Simulation summary

PdCrO2 (C2/m), +1.5% uniaxial strain along [010] by MACE-MPA-0 (machine-learned potential) -> cell volume per atom 12.1 A^3/atom
ordered Hf0.25Zr0.25Ti0.5Si2 (Cm), +0.8% equibiaxial strain in (001) by PET-OMAD-S (machine-learned potential) -> cell volume per atom 15.2 A^3/atom
RbC8 (Fddd), +1.2% uniaxial strain along [010] by GGA-PBE (remark: doubtful) -> density of states within about 0.4 eV of the Fermi energy 0.189 states/eV per atom
CaMg2Sb2 (P-3m1) by GGA-PBE -> cell volume per atom 28.9 A^3/atom; vs lab value: volume 28.51 Å³/atom (diffraction)
BiNaSe2 (R-3m), in the unit cell of AgBiSe2 by PET-MAD-S 1.6 (machine-learned potential) -> lowest optical phonon frequency at Γ (imaginary shown as negative) 77.34 cm^-1
lanarkite-type MoPb2O5, uniaxially strained by +1% along [010] by HSE06@PBE -> calculated minimum direct energy gap 4.290 eV
B2 AlIr, under 7.5 GPa by GGA-PBE -> calculated band gap 0.00 eV
SnGe2Se2Te (P3m1), +1.5% [11-20] uniaxial strain, lateral dimensions fixed by r²SCAN -> calculated minimum direct energy gap 0.559 eV
ordered Ta0.75Nb0.25C (Cmmm) by GGA-PBEsol -> unit-cell edge length a 6.284 Å, b-axis lattice constant 8.876 Å, unit-cell edge length c 3.146 Å, density 12.94 g/cm3, mean nearest-neighbour (NN) spacing 2.216 Å, shortest Nb–X distance (X in the first shell) 2.226 Å
Fe2MoB4 (Immm), uniaxially strained by +1.5% along [001] by GGA-PBEsol -> longest center-to-vertex distance in the Mo coordination polyhedron 2.467 Å, average strain perpendicular to the loading direction -0.390 %
NiPt2CoSi4 (Pm), uniaxially strained by -1% along [001] by MACE-MPA-0 (machine-learned potential) -> strain energy E_s 0.642 meV per atom, stress along the uniaxial loading direction (positive for tension) -1.509 GPa
ordered In1.5Al0.5O3 (R3), -2.4% equibiaxial strain in (0001) by MACE-MPA-0 (machine-learned potential) -> strain energy E_s 15.54 meV per atom, mean in-plane stress σ_∥ (positive = tensile) -8.928 GPa
ordered Ta0.5Nb0.5Co3 (P-6m2), uniaxially strained by +2.4% along [1-100] by SevenNet-0 (machine-learned potential) -> strain energy E_s 2.623 meV per atom, stress along the uniaxial loading direction (positive for tension) 2.888 GPa
ScInGa2O6 (P3m1), at 2 GPa by GW (G0W0 from PBE) -> calculated minimum direct energy gap 3.457 eV
L10 ZnPt, +2% equibiaxial strain in (001) by GGA-PBE -> unit-cell edge length a 2.934 Å, unit-cell edge length c 3.430 Å, density 14.65 g/cm3, mean nearest-neighbour (NN) spacing 2.692 Å, shortest Pt–X distance (X in the first shell) 2.692 Å, longest center-to-vertex distance in the Pt coordination polyhedron 2.934 Å; vs lab value: unstrained ZnPt (P4/mmm): a = 2.864, c = 3.51 Å (diffraction)
AlSc2N3 (Immm), +0.5% equibiaxial strain in (001) by optB88-vdW (remark: doubtful) -> electron band mass 0.33 m0